hybrid DFT (HSE06) gives CaMgSe2 (R3m) a calculated E_g (direct) of 3.522 eV.
TM gives Cu2ScMg (Fm-3m) a DOS near E_F (about ±0.2 eV) of 0.657 states/eV per atom and an average Fermi velocity of 5.056 10⁵ m/s.
DFT (r2SCAN) gives Cd3WN4 (I-42m) a CBM effective mass of 0.70 m_e.
LAK gives Nb2C (P-31m) (on the lattice of W2C) a DOS near E_F (about ±0.2 eV) of 0.378 states/eV per atom.
hybrid DFT (HSE06) gives zinc-blende CdSe (F-43m) (+1.5% biaxial strain in the (111) plane) a calculated band gap E_g of 1.39 eV. As measured, unstrained CdSe (zincblende, F-43m) has a band gap of 1.67 eV.
hybrid DFT (HSE06) gives MoTiW2Se8 (Pmm2) a calculated band gap E_g of 0.00 eV.
DFT (r2SCAN) gives AuCa (Cmcm) a calculated band gap E_g of 0.00 eV.
vdW-DF-cx gives Al3InSb4 (Amm2) a cell volume per atom of 30.8 Å³ per atom.
hybrid DFT (HSE06) gives SnMnLi2Se4 (I-4) (+3% biaxial strain parallel to (001)) a cell volume per atom of 26.3 Å³ per atom.
DFT (LDA) predicts that VPd (Pmma) (+1.5% uniaxial strain along [100]) has a DOS near E_F (about ±0.2 eV) of 1.250 states/eV per atom and an average Fermi velocity of 2.727 10⁵ m/s.
PET-OMat-S (machine-learned potential) gives Sn3Si6C (Imm2) (+3% biaxial strain parallel to (001)) (remark: without LO-TO splitting) a maximum zone-center phonon frequency (no LO-TO splitting) of 443 1/cm.
DFT (PBEsol) gives WMoNb3 (Cmcm) a K_0 of 227 GPa.
DFT (LDA) gives orthorhombic platinum monogermanide (+0.75% biaxial strain parallel to (100)) a calculated band gap E_g of 0.00 eV. Experimentally, unstrained PtGe (Pnma) has a band gap of 0 eV (a metal, no gap).
DFT (r2SCAN) predicts that Al3Rh2Mn (P4/mmm) has a magnetic moment of 0.45 μ_B/atom.
rVV10 predicts that H5NBr2 (Imm2) (external pressure of 6 GPa) (remark: without LO-TO splitting) has a maximum zone-center phonon frequency (no LO-TO splitting) of 3156 1/cm.
DD-r²SCANH gives yttrium monoaluminate (YAlO3) (Pnma) (-1.2% uniaxial deformation along [100]) a calculated E_g (direct) of 8.643 eV.
PET-MAD-S 1.6+D3(BJ) (machine-learned potential) predicts that LaFClI (R3m) has a formation enthalpy of -3.17 eV atom⁻¹.
DFT (PBEsol) predicts that MgBaAs2 (P-6m2) has a wavenumber of the lowest-lying optical phonon at the Brillouin zone centre (negative if imaginary) of -37.17 1/cm.
hybrid DFT (HSE06) predicts that PtBa4P (P2/m) (+0.5% biaxial strain parallel to (010)) has a cell volume per atom of 49.2 Å³ per atom.
DFT (LDA) gives In2Te5 (C2/m) (+1.5% uniaxial strain along [010]) a cell volume per atom of 31.8 Å³ per atom. Measurements on unstrained In2Te5 (C2/c) find a volume of 35.19 Å³/atom (diffraction).
PET-OMAD-S (machine-learned potential) gives 2H-barium nickel trioxide (+2% biaxial strain parallel to (0001)) a cell volume per atom of 13.4 Å³ per atom. In experiments on unstrained BaNiO3 (P63/mmc), the volume is 13.20 Å³/atom (diffraction).
PET-MAD-S 1.6 (machine-learned potential) gives rock-salt scandium monosulphide (Fm-3m) (-1.5% uniaxial deformation along [001]) a cell volume per atom of 17.5 Å³ per atom. In experiments on unstrained ScS (Fm-3m), the volume is 17.23 Å³/atom (diffraction).
DFT (LDA) predicts that Al2Cu3Ni (Cmmm) has a cell volume per atom of 11.7 Å³ per atom.
PBEsol+DMFT predicts that Sn3TiC4 (P3m1) has a largest screened d-shell local moment in the paramagnetic phase of 0.000 μ_B and a maximum equal-time d-shell moment of 1.445 μ_B.
MACE-MPA-0 (machine-learned potential) predicts that Sc2GeSe (R-3m) has a wavenumber of the lowest-lying optical phonon at the Brillouin zone centre (negative if imaginary) of 132.5 1/cm.
DFT (r2SCAN) predicts that Hg6S2Te3Se (Cm) (remark: without LO-TO splitting) has a maximum zone-center phonon frequency (no LO-TO splitting) of 240 1/cm.
SG4 gives SnPbSc2O6 (R3) a cell volume per atom of 13.0 Å³ per atom.
DFT (PBEsol) predicts that Ga3InP2As2 (R3m) (remark: without LO-TO splitting) has a maximum zone-center phonon frequency (no LO-TO splitting) of 356 1/cm.
PBE0 gives Al5P2As3 (I-4m2) a calculated E_g (direct) of 2.900 eV.
PBEsol+D3 gives PbSrNa2I6 (R3) a K_0 of 18 GPa.
hybrid DFT (HSE06) gives ZnPtCoTa (I-4m2) a cell volume per atom of 14.0 Å³ per atom.
DFT (PBEsol) predicts that HgZnSe2 (Pmc21) (remark: without LO-TO splitting) has a maximum zone-center phonon frequency (no LO-TO splitting) of 218 1/cm.